We ran mBJ on ScGe2TaO6 in Fm-3m (remark: doubtful) and found that its harmonic average of the effective mass of holes over crystal directions is 1.742 m₀. When hexagonal hafnium nitride in No. 194 is calculated with rSCAN, the mean density of states in a window of roughly ±0.2 eV centred on E_F is 0.317 states/eV per atom and the average band velocity magnitude at E_F is 6.331 10⁵ m/s. We ran PBEsol+SOC on a sheet of SnYSbTe₄ (on the lattice of SnBiSbTe4) (remark: doubtful) and found that its electron affinity χ is 5.53 eV. When 39R-silicon carbide (+1.5% biaxial strain in the (0001) plane) is calculated with DFT-PBEsol, the unit cell dimension a is 3.127 Å, the lattice parameter c is 97.93 Å, the density is 3.131 g/cc, the mean nearest-neighbour distance is 1.894 Å, the d_min(C–first shell) is 1.892 Å and the maximum distance from C to its first-shell neighbors is 1.909 Å. Experiment gives unstrained SiC (33R, R3m) a = 3.073, c = 82.94 Å. Experiment gives unstrained SiC (phase not stated) a density of 3.21 g/cm³ (pore-free). When rhombohedral ordered Mg₀.₈Cd₀.₂Te in No. 160 is calculated with DFT-PBE, the density is 4.043 g/cc, the mean nearest-neighbour distance is 2.822 Å, the unit cell dimension a is 4.620 Å, the lattice parameter c is 56.49 Å and the average Te-site bond length (4 nearest neighbors) is 2.828 Å. When rock-salt SnSe in Fm-3m (-1.5% uniaxial strain along [001]) is calculated with DFT-PBEsol, the volume is 25.8 Å^3/atom. When unstrained SnSe (Fm-3m) is measured, the volume is 27.27 Å³/atom (diffraction). When Ga2TeSe in P-6m2 (-3% biaxial strain in the (0001) plane) is calculated with PET-OMat-S+D3(BJ) (machine-learned potential), the volume is 26.0 Å^3/atom. We ran DFT-PBE on FePtGe2 in P21 (+1.2% biaxial strain in the (001) plane) and found that its maximum distance from Fe to its first-shell neighbors is 2.739 Å and its relative change in the (001) interplanar spacing is -1.839 %. We ran DFT-PBE on monoclinic tantalum vanadium carbide (Ta₃VC₄) in No. 11 (+1% biaxial strain in the (001) plane) and found that its mean density of states in a window of roughly ±0.4 eV centred on E_F is 0.384 states/eV per atom. We ran PBE+U on tetragonal manganese cobalt fluoride (MnCoF₄) in No. 115 and found that its unit cell dimension a is 3.636 Å and its lattice parameter c is 5.260 Å. When wurtzite zinc selenide in No. 186 is calculated with DFT-PBEsol, the lowest zone-centre optic mode frequency (negative when imaginary) is 53.22 1/cm. When AlWCN in P3m1 is calculated with DFT-PBEsol, the enthalpy of formation is -0.27 eV per atom.